Calculated properties

Compound & Space group & Case & Theory & Remark & Result & experiment \\
\hline
cubic Mg3P2 & Pn-3m & - & r2SCAN+D3(BJ) & - & lowest optical phonon frequency at Γ (imaginary shown as negative) 24.69 1/cm; average electronic part of the relative permittivity 6.906; direction-averaged n(0) 2.628; optical birefringence (extraordinary minus ordinary) 0.000 & - \\
monoclinic NbSnSe2Te2 & P2/m & -1.5% biaxial strain in the (001) plane & PBE+D3(BJ) & - & a 6.025 angstrom; lattice parameter b 3.619 angstrom; c 7.113 angstrom; density 6.689 g/cc; average distance from each atom to its closest neighbor 2.683 angstrom; shortest Te–X distance (X in the first shell) 2.800 angstrom & - \\
Sr4GeSeTe4 & R3m & - & MACE-MPA-0 (machine-learned potential) & - & lowest optical phonon frequency at Γ (imaginary shown as negative) -51.42 1/cm & - \\
purple plague (AuAl2) & - & - & LAK & - & average volume per atom 18 Å³/atom & volume = 18.00 Å³/atom (diffraction) \\
orthorhombic HfTiGe2Si2 & F222 & - & LAK & doubtful: it includes the strain energy of another functional's geometry & formation energy from the elements -0.3 eV per atom & - \\
tetragonal MnFeCo2Pt2Ni2 & P4/mmm & +1.2% biaxial strain in the (001) plane & PBE & - & strain perpendicular to the (001) plane -1.597 % & - \\
Hg3Zn3S5Se & P3m1 & - & PET-OMat-S (machine-learned potential) & - & average volume per atom 24 Å³/atom & - \\
TiSi2O6 & C2 & +1.5% biaxial strain in the (001) plane, other dimensions held & PBE & - & average distance from each atom to its closest neighbor 1.654 angstrom; shortest Ti–X distance (X in the first shell) 1.816 angstrom; longest Ti–X distance (X = first-shell neighbor) 1.819 angstrom & - \\
rock-salt ZnO & - & - & PBE & - & average volume per atom 10 Å³/atom & ZnO (P63mc): volume = 11.90 Å³/atom (298 K, diffraction) \\
cubic ReAg & Pm-3m & - & PET-OMat-S (machine-learned potential) & doubtful: the cell is unstable against strain in DFT & elastic constant C11 153.9 GPa; elastic constant C12 242.9 GPa; elastic constant C44 169.9 GPa & - \\
Sb2AlNP2 & P3m1 & - & PBEsol & - & elastic constant C33 92.01 GPa; elastic constant C44 18.05 GPa & - \\
CdO & - & free-standing 2D crystal, +1.2% biaxial strain in its plane & PBE & - & largest normal-mode wavenumber at the simulation cell's Brillouin-zone center 429.4 1/cm; E_strain 4.614 meV/atom; mean in-plane 2D stress (positive = tensile) 1.384 N/m & - \\
CoGe2NiSi4 & Pm & - & MACE-MPA-0 (machine-learned potential) & - & lowest optical phonon frequency at Γ (imaginary shown as negative) 41.85 1/cm & - \\
Hf3WC4 & Pm-3m & - & MACE-MPA-0 (machine-learned potential) & - & arithmetic mean of the Voigt and Reuss shear moduli 214.9 GPa; Young's modulus (Voigt–Reuss–Hill average) 525.1 GPa; elastic constant C11 643.7 GPa; elastic constant C12 150.1 GPa; elastic constant C44 195.9 GPa & - \\
trigonal CoNiCu & P3m1 & - & PBE & - & average volume per atom 11 Å³/atom & - \\
monoclinic GeSi3C & Cm & +3% biaxial strain in the (001) plane, other dimensions held & PBEsol & - & DOS within ~0.2 eV of EF 0.045 states/eV per atom; avg. in-plane stress (+ = tension) 7.271 GPa & - \\